Computed values

formula & space group & case & method & average volume per atom [Å^3/atom] & experiment \\
\hline
monoclinic Ca2AlSbO6 & P2_1/c & - & r2SCAN & 11.0 & - \\
Li31MnO8SCl15 & Cm & - & r2SCAN & 13.4 & - \\
orthorhombic Sb2TeSe2 & Pnma & - & r²SCAN+rVV10 & 29.3 & Sb2TeSe2 (R3m): volume 28.79 Å³/atom (diffraction) \\
Na2Si7As6 & P21/m & - & r²SCAN+rVV10 & 22.9 & - \\
Li2TaGa & P4mm & - & r2SCAN & 16.4 & - \\
monoclinic diarsenic pentoxide & C2/c & - & HSE06 & 11.5 & As2O5 (P212121): volume 12.07 Å³/atom (diffraction) \\
CsRbGdLuO4 & P2/m & - & r²SCAN+rVV10 & 17.4 & - \\
trigonal LaAlN2 & P3_121 & - & r²SCAN+rVV10 & 14.5 & - \\
monoclinic SnTa2O6 & C2 & - & r2SCAN & 14.2 & SnTa2O6 (Cc): volume 12.85 Å³/atom (diffraction) \\
orthorhombic Ni4B2P & Pnma & - & LDA & 8.9 & - \\
triclinic CuIn2Al2F15 & P-1 & - & r²SCAN+rVV10 & 11.7 & - \\
La3SnN & Pm-3m & - & r2SCAN & 26.7 & - \\
rhombohedral Ca7Mg10Al16Te40 & R3 & - & r2SCAN & 32.4 & - \\
orthorhombic TlAsO2 & Pbcm & - & r²SCAN+rVV10 & 18.6 & - \\
CaHfZr2C2N2 & R3m & - & r2SCAN & 13.1 & - \\
tetragonal BaLa8 & I4/mmm & - & r²SCAN+rVV10 & 37.6 & - \\
monoclinic Hf4Ge4Si4H & Cm & spin polarisation off & r2SCAN & 15.9 & - \\
rhombohedral Ba3GeO & R-3 & - & r²SCAN+rVV10 & 33.4 & - \\
tetragonal AgAlSiTe4 & I-4 & - & r²SCAN+rVV10 & 30.4 & - \\
tetragonal indium monosulfide & I4/mmm & - & r2SCAN & 22.3 & InS (Pnnm): volume 23.29 Å³/atom (diffraction) \\
monoclinic CuInMo2O8 & C2/m & - & r2SCAN & 16.8 & CuInMo2O8 (C2/c): volume 11.46 Å³/atom (diffraction) \\
chalcopyrite GaAlAs2 & - & - & r2SCAN & 22.8 & - \\
tetragonal Cu3Ga3Si5P8S4 & I-4 & - & HSE06 & 18.9 & - \\
CsY4Th3As6Te2 & R-3m & - & r2SCAN & 28.8 & - \\